Cd4BeS5 [I-4] | GLLB-SC | electron effective mass 0.21 electron masses
Sn5HfN8 [R-3m] | r2SCAN | electron effective mass 0.14 electron masses
Cd5Mg2S7 [R3m] | PBEsol | electron effective mass 0.16 electron masses
LiAuS [Cmcm] | PBEsol | electron effective mass 0.29 electron masses
RbCN [Pmmn] | r2SCAN | electron effective mass 1.18 electron masses
RaO [P6_3/mmc] | MS0 | electron effective mass 0.25 electron masses
C5H4O3 [P2_1/c], at 2 GPa | vdW-DF2 (remark: doubtful) | electron effective mass 2.84 electron masses
AlIn7P8 [Amm2] | PBEsol | electron effective mass 0.07 electron masses
Si2C3 [C2/m], +2% axial strain in the [100] direction | GLLB-SC | electron effective mass 0.61 electron masses
cubic SnO2 [Pa-3], applied [110]–[001] shear of +3.38% | HSE06 | electron effective mass 0.19 electron masses; vs experiment: unstrained SnO2 (P42/mnm): electron mass 0.3 m_e (density-of-states)
SrHOCl [P63mc], +2.25% biaxial strain in the (11-20) plane, other dimensions held | r2SCAN | electron effective mass 0.42 electron masses
CdMg3F8 [Cmmm], -1.5% equibiaxial strain in (100) | LDA | electron effective mass 0.54 electron masses
LuLaO3 [Pnma], -3.6% equibiaxial strain in (100) | r2SCAN | electron effective mass 2.08 electron masses
CdNa2Br4 [Cmmm], -2.25% axial strain in the [001] direction | mTASK | electron effective mass 0.72 electron masses
Al4InAs4Sb [R3m], -1% equibiaxial strain in (0001) | HSE06 (remark: doubtful) | electron effective mass 0.11 electron masses
ZnTe [P6_422], at 4 GPa | GLLB-SC | electron effective mass 0.23 electron masses; vs experiment: ZnTe (F-43m) at ambient pressure: electron mass 0.13 m_e
C16H22N2O4S [P1], at 4 GPa | rVV10 | electron effective mass 0.77 electron masses
COS [R3m], at 1.5 GPa | optB88-vdW | electron effective mass 1.64 electron masses
CO2-III, +2.4% [100] uniaxial strain, lateral dimensions fixed | HSE06+D3 | electron effective mass 0.71 electron masses
α-MoNiO4 | HSE06 (remark: doubtful) | electron effective mass 1.57 electron masses
C4H8N3O4As [P1], at 1 GPa | LDA (remark: doubtful) | electron effective mass 4.30 electron masses
MgCaRb2Sb2 [P-4m2], -0.5% axial strain in the [001] direction | HSE06 | electron effective mass 0.17 electron masses
Ag2GeS3 [Cc], +1.5% biaxial strain in the (001) plane | LDA | electron effective mass 0.08 electron masses
MgFr4P2 [R-3m] | r2SCAN | electron effective mass 0.21 electron masses